Calculated properties

Ni2AuAg (space group Fm-3m) / hybrid DFT (HSE06) (remark: doubtful: the run may have ended in a false, metastable or unconverged electronic or spin state; without LO-TO splitting) / highest zone-center phonon frequency 232 cm⁻¹
Zr6PtIn (space group #200) / DFT (PBEsol) (remark: without LO-TO splitting) / highest zone-center phonon frequency 236 cm⁻¹
In2Ga3AsSb4 (space group R3m) / PET-OMat-S+D3(BJ) (machine-learned potential) (remark: without LO-TO splitting) / highest zone-center phonon frequency 244 cm⁻¹
MnTaGaC (space group #164) / hybrid DFT (HSE06) (remark: doubtful; without LO-TO splitting) / highest zone-center phonon frequency 716 cm⁻¹
NbP (space group #63) / HSEsol (remark: without LO-TO splitting) / highest zone-center phonon frequency 443 cm⁻¹ [experiment: NbP (non-centrosymmetric body-centred tetragonal (NbAs type), I41md): highest zone-centre phonon = 389.2 cm⁻¹ (single crystal, 300 K, polarized micro-Raman)]
Cs2Au6Se3S (space group #8), on the lattice of Fr2Au6Se3S / DFT (PBEsol) (remark: without LO-TO splitting) / highest zone-center phonon frequency 333 cm⁻¹
C5N4 (space group R3c), at 0.5 GPa / rVV10 (remark: without LO-TO splitting) / highest zone-center phonon frequency 2287 cm⁻¹
FeCo2Ga (space group #225), +1.5% uniaxial strain along [111] / DFT (PBEsol) (remark: without LO-TO splitting) / highest zone-center phonon frequency 267 cm⁻¹
BaZrN2 (space group P4/nmm), at 12 GPa / DFT (PBEsol) (remark: without LO-TO splitting) / highest zone-center phonon frequency 758 cm⁻¹
HfRhPdSn (space group #216) / DFT (PBEsol) (remark: without LO-TO splitting) / highest zone-center phonon frequency 157 cm⁻¹
cubic TiC, -1.5% uniaxial strain along [001] / PET-MAD-S 1.6 (machine-learned potential) (remark: without LO-TO splitting) / highest zone-center phonon frequency 512 cm⁻¹
calcio-olivine (Ca2SiO4) / DFT (r2SCAN) (remark: without LO-TO splitting) / highest zone-center phonon frequency 935 cm⁻¹